- SnPtSSe3 (space group Pm), sheet, 1 layer: DFT (PBEsol) calculated band-gap energy 0.80 eV
- HfPt$_2$SSe$_5$ (space group Cm): PBE+D3(BJ) calculated band-gap energy 0.16 eV
- CuAu-ordered Al$_{0.5}$Ga$_{0.5}$As: DFT (PBEsol) calculated band-gap energy 1.00 eV
- ordered In$_{0.2}$Al$_{0.8}$As$_{0.8}$Sb$_{0.2}$ (space group Imm2), (010) slab, 6.2 Å film: DFT (PBE) calculated band-gap energy 0.00 eV
- MgZn2O3 (space group Cm): HSEsol calculated band-gap energy 3.10 eV; vs observed: MgZn2O3 (alloy, P63mc): band gap 3.99 eV (film, optical transmission)
- PdSeS (space group Pca21), (100) surface, 5.8 Å film: HSE06 hybrid DFT calculated band-gap energy 1.50 eV; vs observed: bulk PdSeS (PdS2 type): band gap 0.65 eV
- Sc3GaInN5 (space group Fmm2): HSE03 calculated band-gap energy 1.32 eV
- ordered GaAl$_{0.5}$In$_{0.5}$O$_3$ (space group Cm): HSE06@PBE calculated band-gap energy 3.81 eV
- PbS$_4$W (space group I4$_1$/a): r2SCAN meta-GGA calculated band-gap energy 1.00 eV
- C (space group Fd-3m), (111) surface, 10.3 Å film, hydrogen-capped: RPBE+D3 calculated band-gap energy 2.62 eV; vs observed: bulk C (diamond, Fd-3m): band gap 5.4 eV (0 K)
- IPTi (space group P3m1), isolated sheet, 3 layers: DFT (PBE) calculated band-gap energy 0.00 eV
- Li2Ge2TaNbO10 (space group P21/m): PBE0 calculated band-gap energy 5.90 eV